DFT results

51R-SiC, (0001)-plane biaxial strain: +1%
functional: SevenNet-0 (machine-learned potential)
cell volume per atom: 11 A^3/atom
measured: unstrained SiC (51-layer polytype, R3m): volume 10.34 Å³/atom (diffraction)

Ga7P6As (space group R3m)
functional: PET-OMAD-S (machine-learned potential)
cell volume per atom: 20 A^3/atom

GaGe2SbTe5 (space group P3m1)
functional: rVV10
cell volume per atom: 30 A^3/atom

orthorhombic VOF (space group Pnma, #62)
functional: LDA
cell volume per atom: 9 A^3/atom

rhombohedral SnGe (tin germanide) (space group R3m, #160)
functional: PBE+D3
cell volume per atom: 30 A^3/atom

LiAgCl2 (space group R-3m)
functional: GGA-PBE
cell volume per atom: 20 A^3/atom

rhombohedral Ge<sub>2</sub>ZrSnO<sub>6</sub> (space group R3m, #160), at 9 GPa
functional: GGA-PBEsol
cell volume per atom: 13 A^3/atom

tetragonal Sr<sub>2</sub>ScBiO<sub>6</sub> (strontium scandium bismuth oxide) (space group P4/mmm, #123)
functional: MACE-MPA-0 (machine-learned potential)
cell volume per atom: 15 A^3/atom

orthorhombic NaLaZr<sub>2</sub>O<sub>6</sub> (sodium lanthanum zirconium oxide) (space group Amm2, #38)
functional: r²SCAN
cell volume per atom: 14 A^3/atom

monoclinic SnSi<sub>2</sub>O<sub>6</sub> (space group C2, #5)
functional: rigid-ion Morse (force field)
cell volume per atom: 15 A^3/atom

tetragonal NaAgO (sodium silver oxide) (space group I4/mmm, #139), I-4m2 starting geometry
functional: GGA-PBE
cell volume per atom: 18 A^3/atom
measured: volume 17.43 Å³/atom (diffraction)

trigonal ZnSiN<sub>2</sub> (space group P3m1, #156), +2% strain applied along the [0001] axis
functional: LDA
cell volume per atom: 10 A^3/atom

tetragonal Pb<sub>2</sub>ZrTiO<sub>6</sub> (lead zirconium titanium oxide) (space group I4mm, #107), +1.6% strain applied along the [001] axis
functional: PET-MAD-S 1.6+D3(BJ) (machine-learned potential)
cell volume per atom: 13 A^3/atom

orthorhombic InCrO<sub>3</sub> (indium chromium oxide) (space group Pna2<sub>1</sub>, #33), ferromagnetic (010) sheets with alternating magnetization
functional: GGA-PBE
cell volume per atom: 11 A^3/atom

monoclinic Sn<sub>4</sub>S<sub>2</sub>SeTe (space group Pm, #6)
functional: LDA
cell volume per atom: 26 A^3/atom

Fe2GeS4 (space group Fd-3m), -0.8% biaxial strain in the (001) plane
functional: PET-OMat-S (machine-learned potential)
cell volume per atom: 16 A^3/atom